Task: estimate the MACE-MPA-0 (machine-learned potential) result for GeMg₂O₆Sn (Cc) (under biaxial strain of +1.5% in the (100) plane).
Answer: volume 13.4 Å³ per atom

Experimentally, Co6Ge6Mg (P6/mmm) has a volume of 13.27 Å³/atom (diffraction).
Task: estimate the SevenNet-0 (machine-learned potential) result for Co₆Ge₆Mg (P6/mmm).
Answer: volume 13.2 Å³ per atom

Task: estimate the PET-OMat-S (machine-learned potential) result for CdHgS₂ (Pmm2) (under biaxial strain of -1% in the (100) plane).
Answer: volume 26.3 Å³ per atom

Task: estimate the PET-OMat-S (machine-learned potential) result for CaSnPbCl6 (P312).
Answer: volume 31.0 Å³ per atom

When unstrained O3SnSr (Pnma) is measured, the volume is 13.13 Å³/atom (diffraction).
Q: What does DFT-PBEsol give for O₃SnSr (R3̄) (uniaxial strain ∥ [0001]: -2%)?
A: The volume is 14.5 Å³ per atom.

Q: What does BLYP give for As₂Ga₄NP (I4̄) (under biaxial strain of +1% in the (001) plane)?
A: The volume is 21.0 Å³ per atom.

Task: estimate the DFT-PBE result for AuSbTe₂ (R3m) (under biaxial strain of -3% in the (112̄0) plane).
Answer: volume 27.1 Å³ per atom

Task: estimate the PW91 result for HfMoO₄ (Cmmm) (pressure: 8 GPa).
Answer: volume 11.8 Å³ per atom

Q: What does SevenNet-0 (machine-learned potential) give for HfMgO₅Ti (Amm2) (uniaxial strain ∥ [001]: -1.2%)?
A: The volume is 12.6 Å³ per atom.

Task: estimate the DFT-PBE result for Ru3HgC (Pm-3m).
Answer: volume 13.8 Å³ per atom

Task: estimate the DFT (LDA) result for Pb₂SeTe (R3̄m).
Answer: volume 29.5 Å³ per atom

Q: What does DFT-PBE give for LiNPb (P4₂/mmc)?
A: The volume is 17.3 Å³ per atom.